Computed values

Within r2SCAN+rVV10, a sheet of PbAt2 (two layers, turned 180°, At over At) is found to have an interlayer binding energy of the bilayer of 0.115 J m-2. HfZrRu2N4 in P2/m was studied in PET-MAD-S 1.6 (machine-learned potential), where its mean atomic volume equals 10.6 Å³/atom. Within OFR2, orthorhombic TaNbV2Cr2 in #44 (m/n superlattice, m = 1, n = 1) is found to have a calculated electronic band gap of 0.00 eV. Experimentally, Fe3Al (Fm-3m) has an ordered moment of 1.5 μB (for Fe). cubic triiron aluminide (Fe3Al) in #225 was studied in AM05, where its density of states within about 0.4 eV of the Fermi energy equals 1.039 states/eV per atom, its spin polarization near the Fermi level equals -20.17 % and its maximum local spin moment equals 2.328 μB.